- Al₃Te₅Tl (R32, rhombohedral): r2SCAN modulus of rigidity 13 GPa, modulus of elasticity 33 GPa
- GeH₂P₂Si (Cm, monoclinic): r2SCAN modulus of rigidity 14 GPa, modulus of elasticity 34 GPa
- CoReSi₃ (Pbcn, orthorhombic): r2SCAN modulus of rigidity 130 GPa, modulus of elasticity 323 GPa
- MnO₂Zn (I4̄2d, tetragonal): r²SCAN+U modulus of rigidity 32 GPa, modulus of elasticity 89 GPa
- Mn2TaGa (Fm-3m): r2SCAN modulus of rigidity 60 GPa, modulus of elasticity 154 GPa
- AsGe₂KTe (P4₂, tetragonal): r2SCAN modulus of rigidity 18 GPa, modulus of elasticity 45 GPa
- Ag₂AlInTe₄ (Pc, monoclinic): r2SCAN modulus of rigidity 15 GPa, modulus of elasticity 41 GPa
- AuS₂Sb (C2/c, monoclinic): r2SCAN modulus of rigidity 5 GPa, modulus of elasticity 13 GPa
- O₁₂Sr₄Ta₃Ti (Im3̄m, cubic): r2SCAN modulus of rigidity 98 GPa, modulus of elasticity 252 GPa
- Ag₂Al₂STe₃ (C2, monoclinic): r²SCAN+rVV10 modulus of rigidity 17 GPa, modulus of elasticity 46 GPa
- corundum-type Cr₂O₃: r²SCAN+U modulus of rigidity 120 GPa, modulus of elasticity 308 GPa [measured: shear modulus 129 GPa, Young's modulus 276 GPa (possibly elevated)]
- MnPtAs (F-43m): r2SCAN modulus of rigidity 21 GPa, modulus of elasticity 60 GPa
- GeMo₂ (I4/mcm, tetragonal): r2SCAN modulus of rigidity 86 GPa, modulus of elasticity 229 GPa
- MgCrVF6 (Pmn21): r2SCAN modulus of rigidity 27 GPa, modulus of elasticity 72 GPa
- PdPo (P63/mmc): r2SCAN modulus of rigidity 24 GPa, modulus of elasticity 65 GPa
- Bi₂Ca₂O₇ (Imma, orthorhombic): r2SCAN modulus of rigidity 69 GPa, modulus of elasticity 174 GPa
- Al₂ReSn (P2₁/c, monoclinic): r2SCAN modulus of rigidity 71 GPa, modulus of elasticity 177 GPa
- As₂SiZn (Pna2₁, orthorhombic): r²SCAN+rVV10 modulus of rigidity 48 GPa, modulus of elasticity 119 GPa
- Li₂O₄TiZn (Pmn2₁, orthorhombic): r²SCAN+U modulus of rigidity 39 GPa, modulus of elasticity 103 GPa
- Li4Al20O31 (P1): r2SCAN modulus of rigidity 129 GPa, modulus of elasticity 320 GPa
- CsKS (F4̄3m, cubic): r²SCAN+rVV10 modulus of rigidity 4 GPa, modulus of elasticity 10 GPa
- O₁₈SbTi₄V₃ (P1, triclinic): r2SCAN modulus of rigidity 87 GPa, modulus of elasticity 218 GPa
- BaLaO₆ScZr (Pc, monoclinic): r2SCAN modulus of rigidity 85 GPa, modulus of elasticity 216 GPa
- Be₆O₈Si (Pmn2₁, orthorhombic): r2SCAN modulus of rigidity 130 GPa, modulus of elasticity 315 GPa
- C₆Hf₃Ta₇ (R3̄m, rhombohedral): r2SCAN modulus of rigidity 131 GPa, modulus of elasticity 336 GPa
- Mg₁₃Ni₁₀O₂₄ (P1̄, triclinic): r²SCAN+U modulus of rigidity 113 GPa, modulus of elasticity 279 GPa
- IrPt₃S₈ (P2/m, monoclinic): r2SCAN modulus of rigidity 32 GPa, modulus of elasticity 81 GPa
- Hg₂P₂SeSn (I4̄m2, tetragonal): r2SCAN modulus of rigidity 22 GPa, modulus of elasticity 59 GPa
- GeNiZr (Pnma, orthorhombic): r2SCAN modulus of rigidity 90 GPa, modulus of elasticity 229 GPa
- Sc2MgB4N (R-3m): r2SCAN modulus of rigidity 145 GPa, modulus of elasticity 342 GPa
- La₃Ni₂O₇ (Cmcm, orthorhombic): r²SCAN+U modulus of rigidity 66 GPa, modulus of elasticity 173 GPa
- As₁₇Cd₈Mg₂Sb₃ (C2, monoclinic): r²SCAN+rVV10 modulus of rigidity 21 GPa, modulus of elasticity 53 GPa